With PBE, we obtain for Y2GaSn2As in Amm2 (-2.4% uniaxial strain along [100], other dimensions held) a D(E) averaged from about 0.2 eV below to about 0.2 eV above E$_F$ of 0.376 states/eV per atom and a uniaxial stress (tension positive) of -3.370 GPa.
With PET-OMat-S+D3(BJ) (machine-learned potential), we obtain for VAlY$_2$O$_7$ in Cm (remark: without LO-TO splitting) an ω$_{max}$(Γ) of 936 cm⁻¹.
With MACE-MPA-0 (machine-learned potential), we obtain for ordered Mg$_{0.5}$Zn$_{0.5}$O in R-3m ([11-20] axis strained uniaxially by -1%) a cell volume per atom of 9.9 Å³ per atom.
Calculations on CuAu-ordered AlGaAs2 in P-4m2 with GW (G₀W₀@PBE) yield a calculated bandgap energy of 1.88 eV.
With PBE+D3(BJ), we obtain for MoHfSe3Te in P3m1, No. 156 a cell volume per atom of 22.6 Å³ per atom.
Calculations on ordered AlP$_{0.75}$As$_{0.25}$ in Cm (under biaxial strain of +1.2% in the (001) plane) with PBE0@PBE yield a calculated minimum vertical band gap of 3.050 eV.
Calculations on a sheet of Mg2SnSe6S with PBE yield a ΔH$_f$ of -0.47 eV/atom.
With HSEsol, we obtain for BeLiN in P2$_1$/c a calculated minimum vertical band gap of 4.077 eV.
With LDA, we obtain for a two-dimensional crystal of ordered InSe$_{0.5}$S$_{0.5}$ (remark: without LO-TO splitting) an ω$_{max}$(Γ) of 280 cm⁻¹.
Calculations on CuTiO2 in R-3m with PBEsol yield a lowest q = 0 optical phonon frequency ν$_{opt}$ (minus sign if imaginary) of 129.6 cm⁻¹.
Calculations on InGaSe2 in P-6m2 (-1.6% biaxial strain in the (0001) plane) with r2SCAN+D3(BJ) yield a cell length a of 3.819 Å, a lattice parameter c of 16.70 Å, a density of 5.392 g/cm^3, an avg. NN distance r$_{NN}$ of 2.527 Å, a smallest first-neighbour distance of gallium of 2.433 Å and a longest Ga bond length in the first coordination shell of 2.476 Å.
With PBE, we obtain for 2H-SiC in P63mc (+3% biaxial strain in the (0001) plane, other dimensions held) a low-frequency dielectric constant of 10.9. Experimentally, unstrained SiC (phase not stated, 6-layer polytype) has a static permittivity of 9.7 (given for both 3C and 6H polytypes).
With optB88-vdW, we obtain for Bi$_2$In$_5$Ag$_3$Au$_2$ in Cm (lattice fixed to that of Au$_2$Ag$_3$In$_5$Sn$_2$) a D(E) averaged from about 0.4 eV below to about 0.4 eV above E$_F$ of 0.372 states/eV per atom.
Calculations on Sn3GeO4 in C2/m with rev-vdW-DF2 yield a ΔH$_f$ of -1.33 eV/atom.
Calculations on Ba8NBi4F in C2/m (+0.5% uniaxial strain along [001]) with LDA yield a cell length a of 18.91 Å, a cell length b of 5.277 Å, a lattice parameter c of 10.57 Å, a density of 6.455 g/cm^3, an avg. NN distance r$_{NN}$ of 2.988 Å and a smallest first-neighbour distance of bismuth of 3.388 Å.
With PBE, we obtain for Sc2O3 in C2/m a calculated minimum vertical band gap of 4.394 eV. When Sc2O3 (Ia-3) is measured, the band gap is 5.7 eV.
Calculations on beta-mercury sulfide in F-43m with PBEsol yield a v$_L$ (polycrystal) of 3.272 km/s, a S-wave velocity of the polycrystalline material of 1.435 km/s and a Debye temperature from elastic wave velocities of 163.6 K. When HgS (cinnabar, P3121) is measured, the longitudinal speed of sound is 2.4 km/s and the transverse speed of sound is 1.27 km/s. When HgS (phase not stated) is measured, the Debye temperature is 152 K (calorimetric, extrapolated to 0 K).
With PBE, we obtain for NiPt$_2$Fe in Pmmm a density of 15.31 g/cm^3, an avg. NN distance r$_{NN}$ of 2.663 Å, a cell length a of 2.719 Å, a cell length b of 3.682 Å, a lattice parameter c of 5.468 Å and a mean Fe-site bond distance (CN = 12) of 2.690 Å. Experimentally, NiPt2Fe (ferronickelplatinum, P4/mmm) has a density of 15.39 g/cm³ (calculated from X-ray cell).
Calculations on TiZr$_3$O$_6$Se$_2$ in Pm with SCAN (remark: doubtful: it includes the strain energy of another functional's geometry) yield a ΔH$_f$ of -3.01 eV/atom.
Calculations on CdZnSi2O6 in R3 (+1.5% biaxial strain in the (0001) plane) with WC yield a calculated minimum vertical band gap of 3.060 eV.
With PBEsol, we obtain for ordered Ge$_{0.5}$Si$_{0.5}$O$_2$ in P-42$_1$m a ΔH$_f$ of -2.29 eV/atom.
With LDA, we obtain for 4H-silver in P6$_3$/mmc (under biaxial strain of -1.2% in the (0001) plane) a D(E) averaged from about 0.2 eV below to about 0.2 eV above E$_F$ of 0.272 states/eV per atom and an average Fermi velocity of 13.64 10⁵ m/s.
Calculations on InSc$_2$AlN$_4$ in P4/mmm with PBEsol yield a cell volume per atom of 11.0 Å³ per atom.
Calculations on t-zirconium dioxide ([001] axis strained uniaxially by -0.5%) with GW (G₀W₀@LDA) yield a calculated bandgap energy of 5.69 eV. Experimentally, unstrained ZrO2 (tetragonal, P42/nmc) has a band gap of 5.8 eV.
With SevenNet-0 (machine-learned potential), we obtain for NaMgAs in P4/nmm a ΔH$_f$ of -0.65 eV/atom.
With PBE, we obtain for AlSb in F-43m a cell volume per atom of 30.6 Å³ per atom. In experiments on it, the volume is 28.86 Å³/atom (diffraction).
With PBE, we obtain for FeMnSe$_2$ in P-3m1 ([0001] axis strained uniaxially by -1.6%) (remark: doubtful) a D(E) averaged from about 0.2 eV below to about 0.2 eV above E$_F$ of 0.419 states/eV per atom and a DOS spin polarization near E$_F$ of 44.31 %.
With PBE, we obtain for Sn$_2$CoMn in P2/m (remark: doubtful: it includes the strain energy of another functional's geometry) a ΔH$_f$ of -0.03 eV/atom.
With PBE, we obtain for NbBi$_2$LiO$_6$ in Pm (under biaxial strain of +2% in the (010) plane) a CBM effective mass of 1.07 m_e.
Calculations on Ti4Co5Ni in P4/mmm (+1% biaxial strain in the (110) plane) with r2SCAN yield a D(E) averaged from about 0.2 eV below to about 0.2 eV above E$_F$ of 0.711 states/eV per atom, a DOS spin polarization near E$_F$ of -3.89 % and a maximum atom-resolved spin moment of 1.641 Bohr magnetons.
Calculations on Ba2ZrTiO6 in Fm-3m (at 6 GPa) with PBEsol yield a H − H(Pmm2) of -18.08 meV/atom.
With AM05, we obtain for ordered Sn$_{0.25}$Si$_{0.25}$Ge$_{0.5}$ in P3m1 ([1-100] axis strained uniaxially by -3%) a calculated bandgap energy of 0.00 eV.